Computed values

Formula  Symmetry  Case  Method  Remark  Result  observed
MgHf2C  R-3m  -  PBEsol  -  density of states within about 0.2 eV of the Fermi energy 0.440 states/eV per atom; mean Fermi speed 3.700 10⁵ m/s; VRH shear modulus G 41.80 GPa; aggregate Young's modulus Y (VRH) 110.2 GPa; single-crystal elastic constant C11 255.3 GPa; single-crystal elastic constant C12 53.05 GPa  -
Fe3Pt  I4/mmm, tetragonal  -  HSE06  doubtful: the run may have ended in a false, metastable or unconverged electronic or spin state  density of states within about 0.2 eV of the Fermi energy 0.435 states/eV per atom; near-EF spin polarization -56.44 %; largest atomic spin magnetic moment 3.252 μ_B  Fe3Pt (Pm-3m): ordered moment 2.7 μB (for Fe)
Pt4In  -  (100) film, about 9 Å thick ({310} on the underlying cubic axes)  TM  -  density of states within about 0.2 eV of the Fermi energy 0.857 states/eV per atom  -
Mg2YPd  Cmcm  (001) surface, 8.2 Å film  PBEsol  -  density of states within about 0.2 eV of the Fermi energy 0.641 states/eV per atom  -
HfVS2Se2  Pm, monoclinic  freestanding sheet, 2L  r2SCAN  -  density of states within about 0.2 eV of the Fermi energy 0.275 states/eV per atom; near-EF spin polarization 67.96 %; largest atomic spin magnetic moment 1.345 μ_B  -
(0 0 1) TiVSi4 surface  C2/m, monoclinic  21.2 Å thick  r2SCAN+rVV10  -  density of states within about 0.2 eV of the Fermi energy 0.386 states/eV per atom  -
(0 0 1) NaCl-type DySe surface  -  11.5 Å thick  r2SCAN  -  density of states within about 0.2 eV of the Fermi energy 2.196 states/eV per atom; near-EF spin polarization -88.63 %; largest atomic spin magnetic moment 4.453 μ_B  -
HfZrVN3  Imm2  (010) surface, 8.9 Å film  HSE06  -  density of states within about 0.2 eV of the Fermi energy 0.115 states/eV per atom; largest atomic spin magnetic moment 2.150 μ_B  -